formula	experiment	method	V/N [Å3/atom]
MgCu2-type ZrZn2	volume 16.86 Å³/atom (diffraction)	LAK	17